First-principles data

[r²SCAN+rVV10] NiN2O2F4 [P-1, #2]: largest atomic moment = 1.69 μB, magnetisation = 0.00 T, lead of parallel spins over the best other order = -89 meV per magnetic atom
[r²SCAN+rVV10] GaSnTaO6 [P2/c, #13]: formation energy = -2.42 eV/atom
[r2SCAN meta-GGA] NbWO4 [P21]: density = 8.24 g/cm³, energy above competing phases = 53 meV/atom, cohesive energy = 6.72 eV/atom
[r2SCAN meta-GGA] BaGeSi [Pnma, #62]: density = 4.37 g/cm³, energy above competing phases = 12 meV/atom, cohesive energy = 4.06 eV/atom
[r²SCAN+rVV10] InAlSe2S [I41/amd, #141]: magnetic moment = 0.00 μB/atom
[r2SCAN meta-GGA] SrZnS2 [P4/mbm, #127]: magnetic moment = 0.00 μB/atom
[r²SCAN+rVV10] Mg2NiP2 [I4/mmm, #139]: formation energy = -0.53 eV/atom
[r2SCAN meta-GGA] InGa2Ge3 [P3m1, #156]: magnetic moment = 0.00 μB/atom
[r²SCAN+rVV10] Ag23Cd15Zn6S9 [P-4m2, #115]: magnetic moment = 0.00 μB/atom
[r²SCAN+rVV10] In2TeS2 [I41md, #109]: shear modulus = 13 GPa, Young's modulus = 33 GPa
[r2SCAN meta-GGA] Rb2HgO2 [I4/mmm, #139]: magnetic moment = 0.00 μB/atom
[r2SCAN meta-GGA] InSi3N5 [P21]: calculated band gap = 3.01 eV
[r2SCAN meta-GGA] Pb2ScRuO6 [C2/m, #12]: shear modulus = 68 GPa, Young's modulus = 180 GPa
[r²SCAN+rVV10] ScBi3As4 [P4/mmm, #123]: formation energy = -0.16 eV/atom
[r²SCAN+rVV10] Sc2GeSe5 [P1, #1]: magnetic moment = 0.00 μB/atom
[r2SCAN meta-GGA] LaTa7O19 [P-6c2, #188]: volume = 12.5 Å³/atom
[r2SCAN meta-GGA] ScF3 [Pnna, #52]: bulk modulus = 23 GPa [experiment: ScF3 (Pm-3m): bulk modulus 61 GPa (290 K, neutron powder diffraction)]
[r²SCAN+rVV10] Bi2IrVTe6 [P21] (remark: the magnetic order is undecided): largest atomic moment = 2.46 μB, magnetisation = 0.12 T, size of the spin polarisation at Fermi level = 17 %, lead of parallel spins over the best other order = 0.0 meV per magnetic atom
[r2SCAN meta-GGA] D022 VPd3(001) surface: surface energy = 1.97 J/m2
[r²SCAN+rVV10] NdPd3H4 [C2, #5]: volume = 10.8 Å³/atom
[r²SCAN+rVV10] Zn3Sb2P4 [P21/c, #14]: density = 4.54 g/cm³, energy above competing phases = 52 meV/atom, cohesive energy = 2.93 eV/atom
[r²SCAN+rVV10] Be4As2S [P3m1]: density = 3.52 g/cm³, energy above competing phases = 70 meV/atom, cohesive energy = 3.95 eV/atom
[DFT (PBEsol)] Zr3O(11-20) surface [P6222, #180]: work function = 3.97 eV
[diffusion Monte Carlo on cohesion (with LDA's fixed nodes, against r²SCAN)] BaI2 [Fm-3m, #225]: correction by diffusion Monte Carlo to the cohesive energy = 0.09 eV per atom